Calculated properties

| Formula | Symmetry | Functional | Remark | Result | experimental value |
|---|---|---|---|---|---|
| InZr2C MAX phase | P6_3/mmc, #194 | rev-vdW-DF2 | - | aggregate shear modulus 85.4 GPa; E (polycrystalline average) 208 GPa; polycrystalline Poisson's ratio ν 0.220; second-order elastic constant C11 257 GPa; second-order elastic constant C12 65.5 GPa; second-order elastic constant C13 62.3 GPa | - |
| B2 MgY | - | r2SCAN0 | - | second-order elastic constant C33 61.8 GPa; second-order elastic constant C44 49.2 GPa; second-order elastic constant C66 49.2 GPa | C44 = 39 GPa |
| NaCl-type YbS | - | optB88-vdW | - | mean atomic volume 21.5 Å3/atom | volume = 22.87 Å³/atom (diffraction) |
| rocksalt CsF | - | r2SCANh | of the electrons alone, at long wavelengths | refractive index 1.50; refractive index anisotropy (Δn) 0.000 | refractive index = 1.478 (291 K) |
| tetragonal BiOCl | - | HSE06+D3 | - | maximum phonon frequency at Γ with the non-analytical term correction 564 cm-1 | - |
| hcp Zn | P6_3/mmc, #194 | r2SCAN+rVV10 | - | second-order elastic constant C33 76.4 GPa; second-order elastic constant C44 50.5 GPa; second-order elastic constant C66 78.1 GPa | C33 = 61 GPa (hcp, single crystal, 298 K), C44 = 38.3 GPa (hcp), C66 = 63.6 GPa (hexagonal, single crystal, 298 K) |
| Pb7O7BBr3 | C2/c, #15 | vdW-DF-cx | - | mean atomic volume 21.0 Å3/atom | volume = 21.17 Å³/atom (293 K, diffraction) |
| indium antimonide InSb | - | optB88-vdW | - | mean atomic volume 36.1 Å3/atom | volume = 34.12 Å³/atom (diffraction) |
| Al5Y3O12 garnet | - | revTPSS | - | mean atomic volume 10.9 Å3/atom | volume = 10.82 Å³/atom (296 K, diffraction) |
| zinc-blende GaSb | F-43m | GGA-PBEsol | - | bulk elastic modulus 52 GPa | bulk modulus = 56.1 GPa (4-coordinated) |
| triclinic WCuO4 | P-1, #2 | MS2 | - | bulk elastic modulus 108 GPa | bulk modulus = 139 GPa |
| barium zinc vanadium oxide Ba2ZnV2O8 | P2_1/c, #14 | revTPSS | - | formation energy -2.58 eV per atom | - |
| TiCaSiO5 | C2/c, #15 | r2SCANh | - | second-order elastic constant C33 265 GPa; second-order elastic constant C44 55.5 GPa; second-order elastic constant C66 74.7 GPa | - |
| sodium indium oxide NaInO2 | R-3m, #166 | GGA-PBE | - | mean atomic volume 12.9 Å3/atom | - |
| corundum-type Ta2Mg4O9 | - | LDA | - | low-frequency dielectric constant 12.0 | static permittivity = 14 (ceramic, at microwave frequency, sintered at 1200 C) |
| barium manganese oxide BaMnO3 | P6_3mc, #186 | GGA-PBE | - | high-frequency dielectric constant 5.68 | - |
| Li3BO3 | P2_1/c, #14 | HSEsol | - | low-frequency dielectric constant 6.6 | static permittivity = 5 (ceramic, microwave frequency, sintered at 600 C) |
| holmium cobalt oxide HoCoO3 | Pnma, #62 | GGA-PBEsol | - | mean atomic volume 10.0 Å3/atom | volume = 10.27 Å³/atom (diffraction) |
| scheelite WSrO4 | - | r2SCAN+D3 | - | a 5.411 Å; c 11.864 Å | a = 5.405, c = 11.9 Å (tetragonal) |
| diamond (C) | - | RPBE | - | bulk elastic modulus 419 GPa | bulk modulus = 442 GPa (cubic, 298 K) |
| chalcopyrite GaCuTe2 | I-42d, #122 | vdW-DF3-opt2 | - | theoretical band gap Eg 0.18 eV | band gap = 1.2 eV (chalcopyrite, 300 K) |
| Fe2Se3O9 | P6_3/m, #176 | r2SCAN+D4 | - | a 7.838 Å; c 7.330 Å | a = 7.872, c = 7.326 Å (293 K, diffraction) |
| Nb2AlC MAX phase | P63/mmc | r2SCAN0 | - | bulk elastic modulus 191 GPa | bulk modulus = 165 GPa (sound velocities) |
| dimorphite (As4S3) | - | rVV10 | - | mean atomic volume 26.3 Å3/atom | volume = 26.28 Å³/atom (diffraction) |
| TmAu2 | I4/mmm | r2SCAN+D3 | - | formation energy -0.97 eV per atom | - |
| Ni2SiO4 | Fd-3m, #227 | optB86b-vdW | - | formation energy -1.64 eV per atom | formation enthalpy = -328 kcal/mol (spinel, 298 K) |
| potassium copper gallium selenide K2CuGa3Se6 | C2/c, #15 | LAK | - | formation energy -0.97 eV per atom | - |
| beryllium aluminum oxide BeAl6O10 | P2_1/c, #14 | vdW-DF-cx | - | a 8.965 Å; cell length b 13.886 Å; c 9.598 Å; β 90.03 deg | - |
| MoSi2-type Al2Os | - | r²SCAN | - | mean atomic volume 13.8 Å3/atom | - |
| 3C-SiC | - | r2SCANh | - | formation energy -0.32 eV per atom | formation enthalpy = -73.1 kJ/mol (give or take 0.033, at 298 K) |
| barium yttrium indium selenide Ba2YInSe5 | Cmc2_1, #36 | HSEsol | - | a 4.237 Å; cell length b 18.693 Å; c 13.235 Å | a = 4.252, b = 18.74, c = 13.271 Å (153 K, diffraction, on the paper's own axes) |
| anatase TiO2 | - | vdW-DF-cx | - | formation energy -3.17 eV per atom | formation enthalpy = -938.7 kJ/mol (anatase, 298 K) |